Simulation summary

wurtzite GaP in P6_3mc, +0.75% biaxial strain in the (0001) plane by GW (G0W0 from PBE) -> calculated E_g^dir 1.993 eV; vs experiment: GaP (P63mc): band gap 2.19 eV (nanostructure, film, 10 K, photoluminescence excitation)
cubic SrZrO3 by HSE06 -> calculated E_g^dir 5.249 eV
scandium indium gallium nitride Sc2InGaN4 in Cmmm by r²SCAN0 -> calculated E_g^dir 2.576 eV
B2NP in R3m, +2% biaxial strain in the (0001) plane by HSE06@PBE -> calculated E_g^dir 2.171 eV
Ge3Si3N8 in R3, -1.5% biaxial strain in the (0001) plane by PBE0@PBE -> calculated E_g^dir 5.655 eV
bismuth scandium oxide BiScO3 in I4/mcm by RPBE -> calculated E_g^dir 1.325 eV
rock-salt MgS in Fm-3m, +2% biaxial strain in the (001) plane by GW (G0W0 from PBEsol) -> calculated E_g^dir 4.892 eV
cadmium zinc selenide CdZnSe2 in R3m by r2SCAN -> calculated E_g^dir 1.238 eV; vs experiment: CdZnSe2 (alloy, F-43m): band gap 2.1 eV (experimental value quoted from Adachi's 2009 compilation)
gallium yttrium nitride GaYN2 in Cm by PBE0@PBE -> calculated E_g^dir 3.633 eV
Al3NP2 in P3m1, +3% biaxial strain in the (0001) plane by GW (G0W0 from LDA) -> calculated E_g^dir 0.853 eV
wurtzite ZnS in P6_3mc, started as wurtzite by vdW-DF-cx -> calculated E_g^dir 2.427 eV; vs experiment: band gap 3.91 eV (2H, 2 K, gap at Gamma)
ZnSnBr6 in R-3 by LDA (VWN) -> calculated E_g^dir 0.751 eV
hafnium zirconium titanium sulfide HfZrTi2S8 in P3m1, +1.5% biaxial strain in the (0001) plane by HSEsol (remark: doubtful: the step to a band edge, which was taken from another method's bands, may not hold here) -> calculated E_g^dir 0.915 eV
hafnium zirconium tin oxide HfZrSn2O8 in P-4m2 by GW (G0W0 from PBEsol) -> calculated E_g^dir 4.970 eV
SnSiO4 in Cmmm, +0.8% biaxial strain in the (100) plane by HSE06@PBE -> calculated E_g^dir 3.516 eV
GeSi2 in Cm by PBEsol -> calculated E_g^dir 0.512 eV